GGA-PBEsol predicts that Ni3TeO6 (R3) (spins ferromagnetic) has a formation energy from the elements of -0.8 eV per atom. When Ni3TeO6 (R3) is measured, the formation enthalpy is -1265 kJ/mol (powder, 298 K, transpiration vapour pressure). HSE predicts that Ti4ZrHfN6 (P3m1) has a theoretical band gap of 0.0 eV. LDA gives Si5C4Ge (R3m) a formation energy from the elements of 0.0 eV per atom. PBE+rVV10L gives NbTaN2 (P-6) a mean density of states in a window of roughly ±0.4 eV centred on EF of 0.124 states/eV per atom. GGA-PBEsol gives AlGa3N4 (Amm2) (-1% uniaxial strain along [010]) a total (electronic + ionic) dielectric constant of 10. PBE+U predicts that KCrSn3O8 (Cm) has a unit cell dimension a of 14.79 angstrom, a unit-cell parameter b of 3.207 angstrom, a unit-cell parameter c of 10.50 angstrom and a conventional unit cell angle β of 134.3 °. HSE predicts that TiZr2HfO8 (P-4m2) has a theoretical minimum direct band gap of 3.807 eV. LDA predicts that Sn2Cu5Ag (Pm) (+2.4% uniaxial strain along [001], other dimensions held) has an average distance from each atom to its closest neighbor of 2.616 angstrom, a minimum first-shell coordination distance d_min of Sn of 2.709 angstrom and a longest Sn–neighbour distance in the first coordination sphere of 2.958 angstrom. PET-OMat-S (machine-learned potential) gives AlWCo6 (P-6m2) a compression modulus of 193 GPa. PBE+D3(BJ) predicts that Sn4Se5Te3 (P3m1) has a mean density of states in a window of roughly ±0.4 eV centred on EF of 0.508 states/eV per atom. GGA-PBE gives GaMoAs (I4mm) (+1.6% biaxial strain in the (110) plane, other dimensions held) a theoretical band gap of 0.0 eV. PET-OMat-S (machine-learned potential) gives CrTaN2 (Imm2) a Hill-averaged shear modulus GH of 194.4 GPa, a Young's modulus E in the Hill approximation of 492.7 GPa, a polycrystalline Poisson's ratio ν (Hill average) of 0.267, a polycrystalline P-wave velocity of 7.355 km s⁻¹, an aggregate shear-wave velocity VS of 4.145 km s⁻¹ and a Debye temperature from elastic constants of 646.5 K. GGA-PBE gives GeSi7 (R3) (-1% biaxial strain in the (0001) plane) a theoretical band gap of 0.0 eV. r²SCAN predicts that V3Se4 (C2/m) has a mean density of states in a window of roughly ±0.2 eV centred on EF of 0.357 states/eV per atom, a spin polarisation of the electronic states near the Fermi level of 38.96 % and a maximum spin magnetic moment on a single atom of 1.984 μB. GGA-PBE gives Sn2Si3C2Ge3 (R3m) (+1.2% biaxial strain in the (0001) plane) a volume of 20 Å3/atom. GGA-PBE gives AlAgRe2 (P4/mmm) a mean density of states in a window of roughly ±0.2 eV centred on EF of 0.941 states/eV per atom and an average Fermi velocity of 4.063 10⁵ m/s. BLYP predicts that a two-dimensional (2D) nanosheet of ZrMoSe2Te2 has a net spin moment of 0.3 μ_B/atom. GGA-PBEsol predicts that CdCaS2O8 (Amm2) has a unit cell dimension a of 6.929 angstrom, a unit-cell parameter b of 6.901 angstrom, a unit-cell parameter c of 6.214 angstrom, a density of 3.851 g/cm3, an average distance from each atom to its closest neighbor of 1.621 angstrom and a minimum first-shell coordination distance d_min of O of 1.481 angstrom. Tersoff (force field) gives 2H-germanium (-1% biaxial strain in the (0001) plane) a strain energy per atom of 2.659 meV atom⁻¹ and a mean in-plane normal stress in the tension-positive convention of -1.911 GPa. CHGNet 0.3.0 (machine-learned potential) gives AlBP2 (Pm) (+1% uniaxial strain along [001], other dimensions held) a strain energy per atom of 0.877 meV atom⁻¹ and a uniaxial stress (+ tensile, − compressive) of 1.701 GPa. HSE predicts that ZnAl2SnO6 (P-3m1) has a theoretical band gap of 0.3 eV. GGA-PBE gives ZnHgS2 (P3m1) a me* of 0.06 mₑ. MACE-MPA-0 (machine-learned potential) gives Pb3Ge2Si (P3m1) a formation energy from the elements of 0.3 eV per atom. PBE+D3(BJ) predicts that zincblende aluminium arsenide (-2.4% uniaxial strain along [001]) has a me* of 0.45 mₑ. Experiment gives unstrained AlAs (zinc blende, F-43m) an electron mass of 0.71 m_e (density-of-states). rigid-ion Morse (force field) gives Zn2Mg5O7 (C2/m) (remark: without LO-TO splitting) a highest Γ-point phonon frequency of 658 1/cm. LDA predicts that α-Al2O3 (R-3c) has a volume of 8 Å3/atom. As measured, Al2O3 (R-3c) has a volume of 8.50 Å³/atom (diffraction). GGA-PBEsol predicts that Mn2SSe (P-6m2) (at 10 GPa) has a volume of 13 Å3/atom. GGA-PBEsol predicts that TeMoO6 (P4mm) has a me* of 0.34 mₑ. LDA gives cubic perovskite caesium lead fluoride (+2% biaxial strain in the (001) plane, other dimensions held) a lowest Γ-point phonon frequency excluding acoustic modes (imaginary reported as negative) of -69.63 1/cm. rev-vdW-DF2 predicts that NbLi2Se2 (P-4m2) (P-4m2 order with 33% unlike pairs) has a volume of 21 Å3/atom. r²SCAN gives a two-dimensional (2D) nanosheet of molybdenum(IV) telluride (MoTe2) (remark: without LO-TO splitting) a highest Γ-point phonon frequency of 293 1/cm. GGA-PBEsol gives Pt8GeSi7 (Pm) (+1.5% shear strain between [100] and [001]) a mean density of states in a window of roughly ±0.4 eV centred on EF of 0.255 states/eV per atom, a strain energy per atom of 1.062 meV atom⁻¹ and a shear stress σs of 1.512 GPa.